r²SCAN predicts that Zr5CuBi3 (P63/mcm) has a largest phonon frequency in the Brillouin zone of 245 cm^-1, a mean phonon frequency of 134 cm^-1, a Debye temperature from the mean lattice vibrational frequency of 256 K, a largest phonon band gap of 0 cm^-1, an E_ZPE of 24.9 meV/atom and a gravimetric heat capacity at constant volume (298 K) of 0.188 kJ/(kg K).

r²SCAN predicts that ordered AgIn0.5Ga0.5O2 (P-3m1) has a largest phonon frequency in the Brillouin zone of 674 cm^-1, a mean phonon frequency of 300 cm^-1, a Debye temperature from the mean lattice vibrational frequency of 575 K, a largest phonon band gap of 24 cm^-1, an E_ZPE of 55.8 meV/atom and a gravimetric heat capacity at constant volume (298 K) of 0.349 kJ/(kg K).

r²SCAN predicts that K2Sn2O3 (I213) has a largest phonon frequency in the Brillouin zone of 704 cm^-1, a frequency of the highest longitudinal optical (LO) mode at the Γ point of 701 cm^-1, a mean phonon frequency of 220 cm^-1, a Debye temperature from the mean lattice vibrational frequency of 421 K, a largest phonon band gap of 225 cm^-1 and an E_ZPE of 40.8 meV/atom.

r²SCAN gives Bi2ZrF11 (Ibam) (remark: has imaginary modes; may be too low, without LO-TO splitting) a largest phonon frequency in the Brillouin zone of 574 cm^-1.

r2SCAN+U predicts that Mn2CrO4 (C2/c) has a largest phonon frequency in the Brillouin zone of 684 cm^-1, a frequency of the highest longitudinal optical (LO) mode at the Γ point of 684 cm^-1, a mean phonon frequency of 372 cm^-1, a Debye temperature from the mean lattice vibrational frequency of 715 K, a largest phonon band gap of 0 cm^-1 and an E_ZPE of 69.3 meV/atom.

r²SCAN gives SnO(SeO3) (Ima2) a largest phonon frequency in the Brillouin zone of 925 cm^-1, a frequency of the highest longitudinal optical (LO) mode at the Γ point of 925 cm^-1, a mean phonon frequency of 369 cm^-1, a Debye temperature from the mean lattice vibrational frequency of 708 K, a largest phonon band gap of 17 cm^-1 and an E_ZPE of 68.6 meV/atom.

r²SCAN predicts that L-Mg2NF has a largest phonon frequency in the Brillouin zone of 699 cm^-1, a frequency of the highest longitudinal optical (LO) mode at the Γ point of 699 cm^-1, a mean phonon frequency of 354 cm^-1, a Debye temperature from the mean lattice vibrational frequency of 679 K, a largest phonon band gap of 0 cm^-1 and an E_ZPE of 65.8 meV/atom.

r²SCAN predicts that Zr3Ni4Bi4 (I-42m) has a largest phonon frequency in the Brillouin zone of 239 cm^-1, a frequency of the highest longitudinal optical (LO) mode at the Γ point of 239 cm^-1, a mean phonon frequency of 152 cm^-1, a Debye temperature from the mean lattice vibrational frequency of 292 K, a largest phonon band gap of 8 cm^-1 and an E_ZPE of 28.3 meV/atom.

r2SCAN+rVV10 predicts that UO2Br (Cmcm) has a largest phonon frequency in the Brillouin zone of 780 cm^-1 and a frequency of the highest longitudinal optical (LO) mode at the Γ point of 776 cm^-1.

r2SCAN+U predicts that K2Fe(SO4)F3 (Pbcn) has a largest phonon frequency in the Brillouin zone of 1265 cm^-1, a frequency of the highest longitudinal optical (LO) mode at the Γ point of 1265 cm^-1, a mean phonon frequency of 365 cm^-1, a Debye temperature from the mean lattice vibrational frequency of 699 K, a largest phonon band gap of 294 cm^-1 and an E_ZPE of 67.8 meV/atom.

r²SCAN predicts that ordered Ba0.5Ca0.5Al2O4 (Imm2) has a largest phonon frequency in the Brillouin zone of 953 cm^-1, a frequency of the highest longitudinal optical (LO) mode at the Γ point of 953 cm^-1, a mean phonon frequency of 430 cm^-1, a Debye temperature from the mean lattice vibrational frequency of 826 K, a largest phonon band gap of 0 cm^-1 and an E_ZPE of 80.0 meV/atom.

r2SCAN+U predicts that NaMnF4 (P21/c) has a largest phonon frequency in the Brillouin zone of 693 cm^-1, a frequency of the highest longitudinal optical (LO) mode at the Γ point of 692 cm^-1, a mean phonon frequency of 276 cm^-1, a Debye temperature from the mean lattice vibrational frequency of 530 K, a largest phonon band gap of 54 cm^-1 and an E_ZPE of 51.4 meV/atom.

r²SCAN predicts that beta-Mn-type Pd3Ag2S has a largest phonon frequency in the Brillouin zone of 399 cm^-1, a mean phonon frequency of 139 cm^-1, a Debye temperature from the mean lattice vibrational frequency of 267 K, a largest phonon band gap of 142 cm^-1, an E_ZPE of 25.9 meV/atom and a gravimetric heat capacity at constant volume (298 K) of 0.250 kJ/(kg K). When Pd3Ag2S (P4132) is measured, the Debye temperature is 230 K (single crystal, calorimetric, T^3 term of low-temperature heat capacity in 1 T).

r²SCAN gives Na2SeO4 (Fddd) a largest phonon frequency in the Brillouin zone of 926 cm^-1, a frequency of the highest longitudinal optical (LO) mode at the Γ point of 926 cm^-1, a mean phonon frequency of 348 cm^-1, a Debye temperature from the mean lattice vibrational frequency of 668 K, a largest phonon band gap of 375 cm^-1 and an E_ZPE of 64.7 meV/atom.

r2SCAN+rVV10 gives Ag2ScInSe4 (I-4) a largest phonon frequency in the Brillouin zone of 299 cm^-1, a frequency of the highest longitudinal optical (LO) mode at the Γ point of 299 cm^-1, a mean phonon frequency of 131 cm^-1, a Debye temperature from the mean lattice vibrational frequency of 252 K, a largest phonon band gap of 50 cm^-1 and an E_ZPE of 24.4 meV/atom.

r²SCAN predicts that BaInIrO6 (P312) (remark: has imaginary modes; may be too low, without LO-TO splitting) has a largest phonon frequency in the Brillouin zone of 723 cm^-1.

r2SCAN+rVV10 predicts that Gd6NiTe2 (P-62m) has a largest phonon frequency in the Brillouin zone of 169 cm^-1, a mean phonon frequency of 95 cm^-1, a Debye temperature from the mean lattice vibrational frequency of 183 K, a largest phonon band gap of 6 cm^-1, an E_ZPE of 17.7 meV/atom and a gravimetric heat capacity at constant volume (298 K) of 0.175 kJ/(kg K).

r²SCAN gives Sc3Cu4Si4 (Immm) a largest phonon frequency in the Brillouin zone of 415 cm^-1, a mean phonon frequency of 229 cm^-1, a Debye temperature from the mean lattice vibrational frequency of 439 K, a largest phonon band gap of 27 cm^-1, an E_ZPE of 42.6 meV/atom and a gravimetric heat capacity at constant volume (298 K) of 0.489 kJ/(kg K).

r²SCAN gives ordered Cs0.75Na0.25Pb (Cmcm) a largest phonon frequency in the Brillouin zone of 191 cm^-1, a frequency of the highest longitudinal optical (LO) mode at the Γ point of 191 cm^-1, a mean phonon frequency of 64 cm^-1, a Debye temperature from the mean lattice vibrational frequency of 122 K, a largest phonon band gap of 54 cm^-1 and an E_ZPE of 11.8 meV/atom.

r²SCAN gives CuScOSe (P4/nmm) a largest phonon frequency in the Brillouin zone of 642 cm^-1, a frequency of the highest longitudinal optical (LO) mode at the Γ point of 612 cm^-1, a mean phonon frequency of 232 cm^-1, a Debye temperature from the mean lattice vibrational frequency of 445 K, a largest phonon band gap of 0 cm^-1 and an E_ZPE of 43.1 meV/atom.

r²SCAN gives Cu2ZnGeSe2S2 (Pmn21) a largest phonon frequency in the Brillouin zone of 374 cm^-1, a frequency of the highest longitudinal optical (LO) mode at the Γ point of 374 cm^-1, a mean phonon frequency of 182 cm^-1, a Debye temperature from the mean lattice vibrational frequency of 348 K, a largest phonon band gap of 26 cm^-1 and an E_ZPE of 33.8 meV/atom.

r2SCAN+U gives ZnNiAl4O8 (R3m) a largest phonon frequency in the Brillouin zone of 818 cm^-1, a frequency of the highest longitudinal optical (LO) mode at the Γ point of 815 cm^-1, a mean phonon frequency of 449 cm^-1, a Debye temperature from the mean lattice vibrational frequency of 861 K, a largest phonon band gap of 0 cm^-1 and an E_ZPE of 83.5 meV/atom.

r2SCAN+U gives VMoF6 (R-3) a largest phonon frequency in the Brillouin zone of 647 cm^-1, a frequency of the highest longitudinal optical (LO) mode at the Γ point of 647 cm^-1, a mean phonon frequency of 299 cm^-1, a Debye temperature from the mean lattice vibrational frequency of 574 K, a largest phonon band gap of 39 cm^-1 and an E_ZPE of 55.7 meV/atom.

r²SCAN predicts that MgPdTeO6 (P-31c) has a largest phonon frequency in the Brillouin zone of 714 cm^-1, a frequency of the highest longitudinal optical (LO) mode at the Γ point of 714 cm^-1, a mean phonon frequency of 414 cm^-1, a Debye temperature from the mean lattice vibrational frequency of 794 K, a largest phonon band gap of 114 cm^-1 and an E_ZPE of 77.0 meV/atom.